First-principles data

Q: What does MS2 give for YInAlN3 in C2/m?
A: The calculated smallest direct gap is 1.970 eV.

Task: estimate the GW (G0W0 from PBEsol) result for zinc-blende SiGe in F-43m.
Answer: calculated smallest direct gap 2.423 eV

Task: estimate the PBE0@PBE result for rhombohedral LiBrF6 in R-3, rhombohedral.
Answer: calculated smallest direct gap 5.802 eV

Task: estimate the HSE result for an ultrathin sheet of MoTe2.
Answer: calculated smallest direct gap 1.532 eV

Task: estimate the HSEsol result for cubic Ba2BiTaO6 (+1% (110) biaxial strain).
Answer: calculated smallest direct gap 3.594 eV
Measurements on Ba2BiTaO6 (R-3) find a band gap of 3.2 eV (film, 40 nm, optical absorption).

Q: What does HSE06@PBE give for tetragonal Ba2YTaO6 in P4/mmm, tetragonal?
A: The calculated smallest direct gap is 4.348 eV.
Experimentally, Ba2YTaO6 (Fm-3m) has a band gap of 4.6 eV (powder, diffuse reflectance).

Q: What does HSE give for an ultrathin sheet of TiS2?
A: The calculated smallest direct gap is 1.207 eV.

Task: estimate the GGA-PBE result for trigonal InGaP2 in P3m1, trigonal (+0.8% (0001) biaxial strain).
Answer: calculated smallest direct gap 0.438 eV
In experiments on unstrained InGaP2 (alloy, F-43m), the band gap is 1.9 eV (295 K).

Task: estimate the HSE06@PBE result for a sheet of GaN.
Answer: calculated smallest direct gap 3.930 eV

Task: estimate the vdW-DF-cx result for 2H-SnS2 (+2.4% (0001) biaxial strain).
Answer: calculated smallest direct gap 0.982 eV
Experiment gives unstrained SnS2 (CdI2 type (C6), P-3m1) a smallest direct gap of 2.88 eV (direct transition, optical absorption).

Q: What does SCAN give for an ultrathin sheet of W3S4Se2?
A: The calculated smallest direct gap is 1.916 eV.

Q: What does GGA-PBE give for an ultrathin sheet of AlP?
A: The calculated smallest direct gap is 2.638 eV.